Simulation summary

With SevenNet-l3i5 (machine-learned potential), we obtain for Ni3Al in P63/mmc a volume per atom of 11.2 Å3/atom. As measured, unstrained K3NaCr2O8 (P-3m1) has a volume of 15.96 Å³/atom (diffraction). Calculations on trigonal K3NaCr2O8 (+2% biaxial strain in the (10-10) plane) with CHGNet 0.3.0 (machine-learned potential) yield a volume per atom of 17.5 Å3/atom. With WC, we obtain for HgSbSe2 in R-3m a DOS within ~0.2 eV of E_F of 0.475 states/eV per atom and a ⟨v_F⟩ of 7.344 10⁵ m/s. Calculations on ZrAu2 in I4/mmm with r2SCAN meta-GGA yield a DOS within ~0.2 eV of E_F of 0.549 states/eV per atom and a ⟨v_F⟩ of 2.571 10⁵ m/s. With DFT-LDA, we obtain for ScInN2 in R-3m (-2.25% uniaxial strain along [0001]) a volume per atom of 11.5 Å3/atom. Calculations on MnVAsP in P3m1 (at 1.5 GPa) with DFT (PBEsol) yield an a of 3.171 angstrom, a c lattice constant of 6.099 angstrom, a density of 6.621 g/cm3 and a mean NN distance of 2.336 angstrom. With r2SCAN meta-GGA, we obtain for V4GeSn3 in P2/m (remark: doubtful) a mean distance d_avg of the 4 nearest atoms from the V site of 2.568 angstrom. Calculations on GaAlO3 in R32 (-3.6% biaxial strain in the (10-10) plane, other dimensions held) with DFT (PBE) yield a mean NN distance of 1.859 angstrom, a shortest Ga–neighbor distance in the first coordination shell of 1.880 angstrom and a first-shell Ga bond distance (max.) of 2.087 angstrom. Experiment gives SnTe (Fm-3m) a density of 6.445 g/cm³ (single crystal, 300 K). Calculations on SnTe in Cmcm with rev-vdW-DF2 yield an a of 4.510 angstrom, a cell parameter along the b axis of 12.38 angstrom, a c lattice constant of 4.565 angstrom, a density of 6.421 g/cm3, a mean NN distance of 2.945 angstrom and a shortest Te–neighbor distance in the first coordination shell of 2.945 angstrom. With DFT (PBEsol), we obtain for Y2ScInN4 in P2/m a K_0 of 180 GPa. Calculations on AgCu2Sn in Amm2 (+1.5% biaxial strain in the (100) plane) with DFT (PBEsol) (remark: doubtful) yield an average in-plane stress (σ_xx + σ_yy)/2 (tensile > 0) of 1.643 GPa. Calculations on NiCu8Al3 in I-4m2 (on the lattice of NiCu8Sn3) with r2SCAN meta-GGA yield a DOS within ~0.4 eV of E_F of 0.339 states/eV per atom. With Stillinger-Weber (force field), we obtain for CdZn5SeTe5 in P3m1 (remark: without LO-TO splitting) a top zone-centre optical mode of 299 cm-1. Calculations on ZrPdSn in F-43m with GW (G₀W₀@PBE) yield a theoretical band gap of 0.70 eV. Calculations on FeRu in P4/mmm (+0.5% uniaxial strain along [100]) with PW91+SOC (remark: doubtful) yield a DOS within ~0.2 eV of E_F of 1.337 states/eV per atom and a ⟨v_F⟩ of 4.437 10⁵ m/s. With DFT (PBE), we obtain for Ga4AlP2As3 in R3m a theoretical band gap of 0.93 eV. With r2SCAN meta-GGA, we obtain for tetragonal K2SnBr6 (+2% uniaxial strain along [100]) a theoretical band gap of 1.92 eV. Calculations on 4H-Ge in P63/mmc (+2.25% biaxial strain in the (10-10) plane, other dimensions held) with DFT (PBEsol) yield a mean NN distance of 2.484 angstrom, a shortest Ge–neighbor distance in the first coordination shell of 2.484 angstrom and a first-shell Ge bond distance (max.) of 2.527 angstrom. Calculations on Ge3Si in P-6m2 with HSE06 hybrid DFT yield a theoretical smallest direct gap of 0.560 eV. With TPSS, we obtain for Pb2HfSnO6 in Pmm2 (remark: doubtful: it includes the strain energy of another functional's geometry) an E_f of -2.08 eV atom⁻¹. With r2SCAN meta-GGA, we obtain for 19H-SiC (+0.5% biaxial strain in the (10-10) plane) an E_strained − E_unstrained of 0.892 meV per atom and an average in-plane stress (σ_xx + σ_yy)/2 (tensile > 0) of 2.843 GPa. Calculations on Sc2InGa2N5 in R-3m (+0.75% biaxial strain in the (0001) plane) with PET-MAD-S 1.6 (machine-learned potential) yield an E_strained − E_unstrained of 1.904 meV per atom and an average in-plane stress (σ_xx + σ_yy)/2 (tensile > 0) of 3.725 GPa. With GFN1-xTB (tight binding), we obtain for Ga5Al2SbAs6 in R3m an elastic modulus C44 of 21.89 GPa, an isotropic Poisson ratio (VRH) of 0.343, a Vickers hardness predicted by an empirical model of 3.132 GPa, a longitudinal acoustic velocity (polycrystalline average) of 4.245 km/s, an aggregate shear-wave velocity V_S of 2.077 km/s and a Debye temperature from elastic constants of 240.7 K. As measured, Te (P3121) has a shear modulus of 15.7 GPa (291 K), a Young's modulus of 41.2 GPa (291 K), a C11 of 32.57 GPa (single crystal), a C12 of 9.1 GPa (single crystal), a C13 of 24.9 GPa (trigonal, single crystal, 298 K) and a C33 of 72.2 GPa (single crystal, 295 K, sound velocity). Calculations on trigonal Te in P3121 with r2SCAN+D3(BJ) yield an isotropic shear modulus μ (Hill approximation) of 16.09 GPa, a Hill-averaged Young's modulus of 39.14 GPa, an elastic modulus C11 of 31.74 GPa, an elastic modulus C12 of 7.26 GPa, an elastic modulus C13 of 22.50 GPa and an elastic modulus C33 of 71.93 GPa.